* InTaAs2Cl2 [Pm], ε_biax = +0.8% in the (001) plane: HSE06 hybrid DFT calculated band-gap energy 0.0 eV
* zinc-blende HfN, +2.4% equibiaxial strain in (001), other strain components zero: PW91 calculated band-gap energy 0.0 eV [lab value: unstrained HfN (Fm-3m): band gap = 0 eV (a metal, no gap)]
* Sc6InAlN8 [P-42m]: rVV10 calculated band-gap energy 2.2 eV
* Cd2SSe [P3m1], +1% biaxial strain in the (0001) plane: DFT (PBEsol) calculated band-gap energy 0.5 eV
* ZrSnSSe3 [P3m1]: r²SCAN+rVV10 calculated band-gap energy 0.9 eV
* ScAl3N4 [P-43m], in the GaAl3N4 lattice: HSE06 hybrid DFT calculated band-gap energy 4.5 eV
* Ge2SSe, isolated sheet, εxx = +4%, other strain components zero, x ∥ shortest lattice vector: rev-vdW-DF2 calculated band-gap energy 1.2 eV
* HfSSe, isolated sheet: LAK calculated band-gap energy 1.3 eV